Formula; Symmetry; Case; measured; Theory; Remark; Result
RbTaSI4; C2; on the lattice of RbTaSBr4; -; HSE06+D3; doubtful: it relaxed to a cell whose proportions differ from the given one's by over 8%; calculated lowest direct bandgap 1.964 eV
ordered V3W0.5Mo0.5; Amm2; -; -; MACE-MPA-0 (machine-learned potential); -; average volume per atom 14 Å^3/atom
CaGeIn4S8; R3m; -; -; r2SCAN+D3(BJ); -; electronic density of states near the Fermi level (within about 0.4 eV) 0.118 states/eV per atom
CuSi2P3; Imm2; at 6 GPa; -; r²SCAN; -; "maximum first-shell bond length around copper 2.220 Å; ΔV/V -4.952 %"
ordered Sn0.25Si0.125Ge0.625; Cm; +2% (001) biaxial strain; -; r²SCAN; -; "maximum first-shell bond length around tin 2.674 Å; εzz (z normal to the (001) plane) -1.164 %"
B1 PbSe; -; uniaxial strain ∥ [111]: -1.2%; unstrained PbSe (Fm-3m): band gap = 0.26 eV (295 K, optical absorption edge); HSE; -; calculated band-gap energy 0.7 eV
Ba3LaO4; I4/mmm; -; -; MACE-MPA-0 (machine-learned potential); -; "C44 38.56 GPa; Poisson's ratio (Voigt–Reuss–Hill average) 0.276; longitudinal sound speed in the polycrystalline material 4.139 km s⁻¹; polycrystalline transverse sound velocity 2.303 km s⁻¹; Debye temperature (elastic) 276.1 K"
Ag5Sn; R32; -; -; r2SCAN-L; -; electronic density of states near the Fermi level (within about 0.4 eV) 0.283 states/eV per atom